Calculated properties

r²SCAN gives MnW$_4$ in I4/m, #87 a net magnetization of 0.00 μB per atom.

r²SCAN predicts that NiTeSe$_2$ in R$\bar{3}$m, #166 has a net magnetization of 0.00 μB per atom.

r2SCAN+U gives Fe3CrV2(PO4)6 in P1 a net magnetization of 0.06 μB per atom.

r²SCAN predicts that FeRuIrGe in F-43m has a net magnetization of 1.15 μB per atom.

r²SCAN gives Ag3(AsO4)2 in P21/c a net magnetization of 0.08 μB per atom.

r2SCAN+rVV10 gives NpLiKTe$_3$ in P2$_1$/m, #11 a net magnetization of 0.00 μB per atom.

r2SCAN+U gives CaYFe2O6 in Pmn21 a net magnetization of 0.00 μB per atom.

r2SCAN+rVV10 gives Sr$_3$Ba$_2$As$_3$ in P6$_3$/mcm, #193 a net magnetization of 0.12 μB per atom.

r²SCAN gives Rh$_3$GdB in Pm$\bar{3}$m, #221 a net magnetization of 1.27 μB per atom. In the lab, Rh3GdB (Pm-3m) shows a saturation moment per atom of 1.384 μB (cubic perovskite, powder, in a saturating field, SQUID magnetometry).

r²SCAN gives KNiAu3(CN)6 in P312 a net magnetization of 0.12 μB per atom.

r²SCAN predicts that Ti$_8$Ge$_2$Sb in C2/m, #12 has a net magnetization of 0.00 μB per atom.

r2SCAN+rVV10 predicts that OsGd$_4$Br$_4$ in C2/c, #15 has a net magnetization of 0.00 μB per atom.

r²SCAN predicts that BiCu$_5$Sc$_{12}$ in Immm, #71 has a net magnetization of 0.07 μB per atom.

r²SCAN gives FeLaC in C2/m, #12 a net magnetization of 0.00 μB per atom.

r2SCAN+U gives TiGaF$_6$ in P$\bar{1}$, #2 a net magnetization of 0.12 μB per atom.

r²SCAN gives Ru$_5$CrSc$_2$B$_2$ in P4/mbm, #127 a net magnetization of 0.00 μB per atom.